Simulation summary

When the tantalum cadmium carbide Ta<sub>5</sub>Cd<sub>2</sub>C<sub>3</sub> [R-3m] is calculated with r2SCAN, the density of states within about 0.2 eV of the Fermi level is 0.390 states/eV per atom. We ran HSE06+BSE on BiF3 [P63/mmc] (at 2.5 GPa) and found that its median energy of the optical transitions is 7.152 eV. When UGeO4 [I41/amd] is calculated with MACE-MPA-0 (machine-learned potential), the volume is 13.8 Å³/atom. Measurements on UGeO4 (I41/a) find a volume of 12.09 Å³/atom (diffraction). When VSnS<sub>2</sub>Se<sub>2</sub> [P-3m1] (on the lattice of NbSnS2Se2) is calculated with rev-vdW-DF2, the mean distance to the nearest neighbour is 2.556 Å and the mean distance from the V site to its 6 nearest neighbours is 2.541 Å. When TiSi<sub>3</sub>O<sub>8</sub> [P2/m] (+1.5% biaxial strain in the (001) plane, other dimensions held) is calculated with PBEsol, the electron effective mass is 1.07 m_e. When Au<sub>3</sub>PO<sub>4</sub> [P-43m] is calculated with MACE-MPA-0 (machine-learned potential), the formation energy is -0.70 eV/atom. When the hafnium manganese carbide HfMnC [P-62m] (-1.6% biaxial strain in the (0001) plane) is calculated with PET-OMat-S (machine-learned potential), the volume is 11.0 Å³/atom. We ran r²SCAN+SOC on β-ZrSi (remark: doubtful: it includes the strain energy of another functional's geometry) and found that its formation energy is -0.99 eV/atom. In the lab, ZrSi (FeB type, Pnma) shows a formation enthalpy of -37 kcal/mol (298 K). When In<sub>2</sub>Al<sub>4</sub>As<sub>5</sub>Sb [P3m1] is calculated with M06-SX, the calculated band gap is 1.21 eV. When the manganese cobalt indium nitride MnCo<sub>2</sub>InN [P4/mmm] is calculated with HSE06, the magnetic moment is 1.16 μB/atom. We ran PBEsol+D3(BJ) on Si<sub>3</sub>CSe<sub>8</sub> [C2] (remark: doubtful: it includes the strain energy of another functional's geometry) and found that its formation energy is 0.05 eV/atom. We ran LDA on MnRhAsO [Pmmn] (spins up-up-down-down) and found that its magnetic moment is 0.00 μB/atom. We ran HSE06+D3 on C<sub>4</sub>H<sub>6</sub>N<sub>2</sub>Te<sub>4</sub> [P-1] (at 1 GPa) and found that its volume is 15.4 Å³/atom. When zincblende Si<sub>0.5</sub>Ge<sub>0.5</sub> (-1% uniaxial strain along [001]) is calculated with LDA, the hole mass (harmonic mean over directions) is 0.165 m_e, the energy relative to the unstrained cell is 0.747 meV/atom and the uniaxial stress, positive in tension is -1.107 GPa. When MgPb<sub>5</sub>Se<sub>2</sub>Te<sub>4</sub> [P3m1] is calculated with GAM, the calculated band gap is 0.79 eV. When CdMg<sub>2</sub>S<sub>2</sub>Se [R3m] is calculated with PBEsol, the electron effective mass is 0.18 m_e. We ran r²SCAN+D3(BJ) on Sn4S4SeTe3 [P3m1] (-1% biaxial strain in the (0001) plane) and found that its density of states within about 0.4 eV of the Fermi level is 0.257 states/eV per atom, its energy relative to the unstrained cell is 1.899 meV/atom and its mean in-plane stress, positive in tension is -1.087 GPa. We ran r2SCAN on Cu<sub>4</sub>SnGeTe<sub>6</sub> [Cm] and found that its density of states within about 0.4 eV of the Fermi level is 0.186 states/eV per atom. We ran PET-MAD-S 1.6 (machine-learned potential) on IrPt5 [C2/m] and found that its volume is 15.2 Å³/atom. When Ag<sub>2</sub>SnSiTe<sub>4</sub> [P1] is calculated with PBEsol, the longest distance from Te to its first shell of neighbours is 3.202 Å. When Pb<sub>5</sub>SnS<sub>3</sub>Te<sub>3</sub> [P3m1] is calculated with r2SCAN, the volume is 30.2 Å³/atom. When the scandium iron zinc germanide Sc<sub>2</sub>FeZn<sub>4</sub>Ge<sub>2</sub> [I4/mmm] is calculated with MACE-MPA-0 (machine-learned potential), the elastic constant C44 is 42.47 GPa, the Poisson's ratio (Hill average) is 0.305, the longitudinal speed of sound in a polycrystal is 4.995 km/s, the transverse speed of sound in a polycrystal is 2.644 km/s and the elastic Debye temperature is 339.5 K. When Pd7Au2 [P-31m] is calculated with PBEsol+DMFT, the largest lasting moment of a d shell in the paramagnet is 0.118 μB, the largest instantaneous moment of a d shell is 0.704 μB and the mass enhancement of the quasiparticles is 1.221. When Ba<sub>2</sub>SbTaO<sub>6</sub> [C2/m] is calculated with BLYP (remark: doubtful: it includes the strain energy of another functional's geometry), the formation energy is -2.69 eV/atom.